First-principles data

calcium platinum boride CaPt3B [Pm, #6] / DFT (r2SCAN) / cell parameter a 3.991 Å / length of lattice vector b 3.991 Å / length of lattice vector c 4.930 Å
B20 RuGe / DFT (r2SCAN) / cell parameter a 4.857 Å [lab value: a = 4.85 Å (cubic)]
In6AlAs4Sb3 [R3m, #160] / DFT (r2SCAN) / cell parameter a 4.419 Å / length of lattice vector c 75.78 Å
Co2ZrSi2 [I4/mmm], In substituting for Co, 10% In / DFT (r2SCAN) / cell parameter a 3.754 Å / length of lattice vector c 9.791 Å / average distance from the impurity site to the 4 nearest atoms 2.477 Å / relative change in volume per atom 3.904 %
Cu10Sn3 intermetallic [P63/m, #176] / DFT (r2SCAN) / cell parameter a 7.273 Å / length of lattice vector c 7.865 Å [lab value: a = 7.33, c = 7.864 Å]
MgTa3Fe8 intermetallic [P3m1, #156] / DFT-PBEsol / cell parameter a 4.686 Å / length of lattice vector c 7.765 Å
Rh4CuAl3 intermetallic [Pmmm, #47] / DFT (r2SCAN) / cell parameter a 2.970 Å / length of lattice vector b 4.191 Å / length of lattice vector c 8.386 Å
rubidium molybdenum oxide Rb2MoO4 [C2/m, #12] / DFT (r2SCAN) / cell parameter a 12.86 Å / length of lattice vector b 6.234 Å / length of lattice vector c 7.856 Å
In2Ga5As2Sb5 [Imm2], P substituting for As, 1 in 4 / DFT (r2SCAN) / cell parameter a 4.309 Å / length of lattice vector b 30.30 Å / length of lattice vector c 6.111 Å / average distance from the impurity site to the 4 nearest atoms 2.482 Å / relative change in volume per atom -0.797 %
Ga3As2Sb [P-4m2, #115], Ge_{Sb} center, 1/4 substitution / DFT (r2SCAN) / cell parameter a 4.069 Å / length of lattice vector c 17.58 Å / average distance from the impurity site to the 4 nearest atoms 2.459 Å / relative change in volume per atom -1.953 %
MnRh2S4 [I41/amd], Pd substituting for Rh, 1 in 8 / DFT (r2SCAN) / cell parameter a 7.097 Å / length of lattice vector c 10.00 Å / average distance from the impurity site to the 6 nearest atoms 2.436 Å / relative change in volume per atom 0.411 %
niobium gallium nitride Nb2GaN [P63/mmc, #194] / DFT-PBEsol / cell parameter a 3.124 Å / length of lattice vector c 13.19 Å
Rh4CuZnGa2 intermetallic [P4/mmm, #123], Pb_{Ga} center (site 2 of 2), 1/8 substitution / DFT (r2SCAN) / cell parameter a 4.239 Å / length of lattice vector c 6.010 Å / average distance from the impurity site to the 8 nearest atoms 2.675 Å / relative change in volume per atom 2.239 %
Nb3TiC2Sn2 [P3m1] / DFT (r2SCAN) / cell parameter a 3.248 Å / length of lattice vector c 13.73 Å
Mg2Ga5 intermetallic [I4/mmm, #139] / DFT (r2SCAN) / cell parameter a 8.575 Å / length of lattice vector c 7.059 Å [lab value: a = 8.627, c = 7.111 Å (Mg2Ga5 type, tI28)]
RaCd2Sb2 [P-3m1] / hybrid DFT (HSE06) / cell parameter a 4.845 Å / length of lattice vector c 8.356 Å / theoretical density 6.786 g/cc / average nearest-neighbor distance 3.055 Å / shortest interatomic contact 2.920 Å
titanium tin sulfide TiSn3S8 [C2/m, #12], In_{Sn} center (site 1 of 2), 1/6 substitution / r2SCAN+rVV10 / cell parameter a 23.79 Å / length of lattice vector b 3.613 Å / length of lattice vector c 6.342 Å / average distance from the impurity site to the 6 nearest atoms 2.602 Å / relative change in volume per atom -1.557 %
Cr3Si-type Nb3Pt, Ni_{Pt} center, 1/8 substitution / DFT (r2SCAN) / cell parameter a 5.160 Å / average distance from the impurity site to the 12 nearest atoms 2.844 Å / relative change in volume per atom -0.653 %
TiNbNi2Si4 [P4mm], Ge substituting for Si (site 2 of 3), 1 in 16 / DFT-PBEsol / cell parameter a 3.556 Å / length of lattice vector c 8.448 Å / average distance from the impurity site to the 4 nearest atoms 2.370 Å / relative change in volume per atom 0.497 %
CaCu2Bi2O4Se2 [I4/mmm, #139] / r2SCAN+D3(BJ) / cell parameter a 3.837 Å / length of lattice vector c 25.67 Å
barium copper indium sulfide BaCu2InS4 [I-42m, #121] / DFT (r2SCAN) / cell parameter a 6.540 Å / length of lattice vector c 8.337 Å
Cd2Hg2STe3 [P3m1, #156] / DFT (r2SCAN) / cell parameter a 4.534 Å / length of lattice vector c 14.82 Å
A15 Nb3Si [Pm-3n], Ta substituting for Nb, 1 in 24 / DFT (r2SCAN) / cell parameter a 5.098 Å / average distance from the impurity site to the 14 nearest atoms 2.957 Å / relative change in volume per atom -0.008 %
Ga4NP2As [Cm, #8], O_{P} center (site 2 of 2), 1/8 substitution / DFT (r2SCAN) / cell parameter a 12.32 Å / length of lattice vector b 3.702 Å / length of lattice vector c 6.378 Å / average distance from the impurity site to the 4 nearest atoms 2.192 Å / relative change in volume per atom -1.849 %
Au4Zn3In intermetallic [Pmma, #51] / DFT-PBEsol (remark: doubtful: the k-mesh, or the interpolation on it, may be too coarse) / cell parameter a 8.701 Å / length of lattice vector b 6.796 Å / length of lattice vector c 4.423 Å
TiMo8 intermetallic [I4/mmm, #139] / DFT (r2SCAN) / cell parameter a 9.453 Å / length of lattice vector c 3.149 Å
LiNbO3-type ZnGeO3 [R3c, #161], Au_{Zn} center, 1/8 substitution / DFT (r2SCAN) / cell parameter a 5.055 Å / length of lattice vector c 13.09 Å / average distance from the impurity site to the 3 nearest atoms 2.149 Å / relative change in volume per atom 1.837 %
Ti2CN [P3m1], Hf substituting for Ti (site 6 of 6), 1 in 24 / DFT (r2SCAN) / cell parameter a 3.037 Å / length of lattice vector c 14.88 Å / average distance from the impurity site to the 6 nearest atoms 2.168 Å / relative change in volume per atom 1.095 %
CuSiO3 [Pmma, #51], Cd_{Cu} center, 1/8 substitution / r2SCAN+rVV10 (remark: not the ground state) / cell parameter a 8.870 Å / length of lattice vector b 2.842 Å / length of lattice vector c 4.561 Å / average distance from the impurity site to the 4 nearest atoms 2.166 Å / relative change in volume per atom 2.589 %
iron gallium germanide Fe6GaGe [P4/mmm, #123] / DFT-PBEsol / cell parameter a 3.999 Å / length of lattice vector c 5.643 Å / theoretical density 8.784 g/cc / average nearest-neighbor distance 2.442 Å / average nearest-neighbor distance around Ge (CN = 8) 2.436 Å
Ge2Si5C [P3m1], Ga substituting for Si (site 3 of 5), 20% Ga / DFT (r2SCAN) / cell parameter a 3.671 Å / length of lattice vector c 12.68 Å / average distance from the impurity site to the 4 nearest atoms 2.428 Å / relative change in volume per atom 0.701 %
SrSiV2O8 [P-3, #147] / DFT-PBEsol / cell parameter a 5.293 Å / length of lattice vector c 6.557 Å / theoretical density 3.608 g/cc / average nearest-neighbor distance 1.775 Å / shortest interatomic contact 1.643 Å